DFT results

Q: What does MACE-MPA-0 (machine-learned potential) give for MnCo (space group Pm-3m) (+2.4% biaxial strain in the (110) plane) (remark: without LO-TO splitting)?
A: The highest-frequency Γ mode without LO–TO splitting is 217 cm^-1.

Task: estimate the r²SCAN result for ordered MgS0.4Se0.2Te0.4 (space group R3m) (remark: without LO-TO splitting).
Answer: highest-frequency Γ mode without LO–TO splitting 376 cm^-1

Q: What does PET-MAD-S 1.6 (machine-learned potential) give for B1 NSc (under uniaxial strain of +4.5% in the [111] direction) (remark: without LO-TO splitting)?
A: The highest-frequency Γ mode without LO–TO splitting is 328 cm^-1.
In experiments on NSc (Fm-3m), the highest zone-centre phonon is 340.7 cm⁻¹ (film, spectroscopic ellipsometry).

Q: What does PET-OMat-S (machine-learned potential) give for HfCu2 intermetallic (space group P6/mmm) (+2.25% (0001) biaxial strain, out-of-plane dimension fixed) (remark: without LO-TO splitting)?
A: The highest-frequency Γ mode without LO–TO splitting is 204 cm^-1.

Q: What does PET-OMAD-S (machine-learned potential) give for VPd7 (space group I4/mmm) (-1% uniaxial strain along [110]) (remark: without LO-TO splitting)?
A: The highest-frequency Γ mode without LO–TO splitting is 238 cm^-1.

Task: estimate the MACE-MPA-0 (machine-learned potential) result for Hg4MgS5 (space group R-3m) (remark: without LO-TO splitting).
Answer: highest-frequency Γ mode without LO–TO splitting 237 cm^-1

Task: estimate the PET-OMAD-S (machine-learned potential) result for TaIrCuAl intermetallic (space group F-43m) (remark: without LO-TO splitting).
Answer: highest-frequency Γ mode without LO–TO splitting 276 cm^-1

Q: What does SevenNet-l3i5 (machine-learned potential) give for TaAl2 intermetallic (space group P6/mmm) (keeping the ZrAl2 lattice) (remark: without LO-TO splitting)?
A: The highest-frequency Γ mode without LO–TO splitting is 401 cm^-1.

Task: estimate the optB88-vdW result for B2 AlNi (space group Pm-3m) (under +6.75% shear between [001] and [110]) (remark: without LO-TO splitting).
Answer: highest-frequency Γ mode without LO–TO splitting 330 cm^-1

Task: estimate the GGA-PBEsol result for AgIO2Sr2 (space group R-3m) (remark: without LO-TO splitting).
Answer: highest-frequency Γ mode without LO–TO splitting 541 cm^-1

Q: What does r²SCAN+D3(BJ) give for tin sulfide (SnS2) (space group R-3m) (remark: without LO-TO splitting)?
A: The highest-frequency Γ mode without LO–TO splitting is 362 cm^-1.
Measurements on SnS2 (P-3m1) find a highest zone-centre phonon of 339 cm⁻¹ (single crystal, room-temperature far-infrared reflectivity).

Task: estimate the r²SCAN result for Mg2O4Si (space group I-42d) (remark: without LO-TO splitting).
Answer: highest-frequency Γ mode without LO–TO splitting 946 cm^-1
In experiments on Mg2O4Si (Fd-3m), the highest zone-centre phonon is 834 cm⁻¹ (Raman).

Q: What does r²SCAN give for TiPdAu intermetallic (space group I4mm) ((110) plane strained biaxially by -0.5%) (remark: without LO-TO splitting)?
A: The highest-frequency Γ mode without LO–TO splitting is 218 cm^-1.

Task: estimate the r²SCAN result for MnIn (space group P6/mmm) (-2% uniaxial strain along [11-20]) (remark: without LO-TO splitting).
Answer: highest-frequency Γ mode without LO–TO splitting 264 cm^-1

Q: What does rVV10 give for VMo2TaS8 (space group Pmm2) (+1.5% shear strain between [010] and [100]) (remark: without LO-TO splitting)?
A: The highest-frequency Γ mode without LO–TO splitting is 403 cm^-1.

Q: What does GGA-PBEsol give for AlBGa2P4 (space group P3m1) ((10-10) plane strained biaxially by -1.5%) (remark: without LO-TO splitting)?
A: The highest-frequency Γ mode without LO–TO splitting is 706 cm^-1.

Task: estimate the r²SCAN result for S2SeSn3 (space group Immm) (remark: without LO-TO splitting).
Answer: highest-frequency Γ mode without LO–TO splitting 188 cm^-1

Q: What does PET-OMAD-S (machine-learned potential) give for molybdenum tantalum vanadium carbide (MoTa2VC2) (space group Pm) (remark: without LO-TO splitting)?
A: The highest-frequency Γ mode without LO–TO splitting is 735 cm^-1.

Task: estimate the HSE result for AcO6ScTe (space group P312) (under uniaxial strain of +2% in the [0001] direction) (remark: without LO-TO splitting).
Answer: highest-frequency Γ mode without LO–TO splitting 714 cm^-1

Task: estimate the r²SCAN+D3(BJ) result for ordered Hf0.25Zr0.75F2 (space group R3m) (remark: without LO-TO splitting).
Answer: highest-frequency Γ mode without LO–TO splitting 462 cm^-1

Task: estimate the HSE result for SrPt3Ga2 intermetallic (space group P6/mmm) (remark: without LO-TO splitting).
Answer: highest-frequency Γ mode without LO–TO splitting 241 cm^-1

Q: What does GGA-PBEsol give for beryllium zinc telluride (BeZnTe2) (space group P-4m2) (under uniaxial strain of -0.75% in the [001] direction) (remark: without LO-TO splitting)?
A: The highest-frequency Γ mode without LO–TO splitting is 478 cm^-1.

Task: estimate the GGA-PBEsol result for SrCaIr4Ge4 (space group Cmmm) (remark: without LO-TO splitting).
Answer: highest-frequency Γ mode without LO–TO splitting 269 cm^-1

Q: What does PET-MAD-S 1.6 (machine-learned potential) give for cubic Laves phase Co2Ti (remark: without LO-TO splitting)?
A: The highest-frequency Γ mode without LO–TO splitting is 401 cm^-1.

Q: What does WC give for Cd2O4Si (space group I4/mmm) (keeping the Sr2SiO4 lattice) (remark: without LO-TO splitting)?
A: The highest-frequency Γ mode without LO–TO splitting is 603 cm^-1.

Q: What does N12 give for Zr3AlC (space group Pm-3m) (on the lattice of Ti3AlC) (remark: without LO-TO splitting)?
A: The highest-frequency Γ mode without LO–TO splitting is 861 cm^-1.

Task: estimate the GGA-PBEsol result for ZrNbWAl9 intermetallic (space group Fmm2) (remark: without LO-TO splitting).
Answer: highest-frequency Γ mode without LO–TO splitting 380 cm^-1

Task: estimate the r²SCAN result for strontium scandium bismuth oxide (Sr2ScBiO6) (space group R-3) (keeping the Ba2ScBiO6 lattice) (remark: without LO-TO splitting).
Answer: highest-frequency Γ mode without LO–TO splitting 649 cm^-1

Task: estimate the GGA-PBEsol result for NaCl-type AsIn (+2% (001) biaxial strain, out-of-plane dimension fixed) (remark: without LO-TO splitting).
Answer: highest-frequency Γ mode without LO–TO splitting 129 cm^-1
Experimentally, unstrained AsIn (zinc blende, F-43m) has a highest zone-centre phonon of 218.7 cm⁻¹ (300 K, micro-Raman backscattering).

Q: What does r²SCAN give for MgNbCo2 (space group P4/mmm) (on the lattice of MgNbPt2) (remark: without LO-TO splitting)?
A: The highest-frequency Γ mode without LO–TO splitting is 196 cm^-1.

Task: estimate the LDA result for Ga4N2PSb (space group P-4m2) (remark: without LO-TO splitting).
Answer: highest-frequency Γ mode without LO–TO splitting 515 cm^-1

Task: estimate the HSE result for ReIr5 intermetallic (space group Cmmm) (+3% (001) biaxial strain, out-of-plane dimension fixed) (remark: without LO-TO splitting).
Answer: highest-frequency Γ mode without LO–TO splitting 194 cm^-1